Computed values

hybrid DFT (HSE06) run on BiSbSe₃ (R3m), isolated sheet, number of layers: 2 (remark: doubtful) finished: ionization potential = 5.57 eV
DFT (r2SCAN) run on wurtzite AlP (P63mc), (11-20) surface, 17.4 Å film finished: ionization potential = 5.91 eV
HSE06@PBE run on GeSi(001) surface (C2/m), H-terminated 13.4 Å slab finished: ionization potential = 5.05 eV
HSE06@PBE run on GeHfO₄(100) surface (Cmmm), 12.9 Å thick film finished: ionization potential = 9.12 eV
HSE06@PBE run on N₄Si₃, (0001)-cut slab, approximately 7 Å thick, with Sb on the outermost N sites finished: ionization potential = 5.72 eV
DFT-PBE run on Cd2PCl, (11-20) film, about 9 Å thick (on the ordered crystal's own axes), with As for the outermost P finished: ionization potential = 5.13 eV
DFT (r2SCAN) run on CuPt-ordered AsIn₂Sb(112̄0) surface, 6.7 Å thick film finished: ionization potential = 4.96 eV
PW91 run on AuRbS(100) surface (Cmcm), 9.9 Å thick film finished: ionization potential = 4.14 eV
DFT (LDA) run on CdTe₃Zn₂(112̄0) surface (P3m1), 4.3 Å thick film finished: ionization potential = 5.53 eV
HSEsol run on ZrTiSeS2O3, sheet finished: ionization potential = 5.57 eV
HSE06@PBE run on rhombohedral S₂W, isolated sheet, number of layers: 4 (remark: doubtful) finished: ionization potential = 5.09 eV [experimental value: S2W (R3m): ionisation energy 5.74 eV (film, 1 layer)]
AM05 run on Cd₂HgMgSe₄(010) surface (Cm), 4.3 Å thick film finished: ionization potential = 5.86 eV
SCAN run on AgAsBa(112̄0) surface (P6₃/mmc), 11.4 Å thick film finished: ionization potential = 3.52 eV
HSE06+D3(BJ) run on S₂Sb₂Te, isolated sheet finished: ionization potential = 5.37 eV
PBE+D3 run on Ga2TeSe (P63mc), sheet, 1 layer (remark: doubtful) finished: ionization potential = 5.10 eV
r²SCAN+rVV10 run on gamma-InSe (R3m), isolated sheet, number of layers: 3 finished: ionization potential = 5.76 eV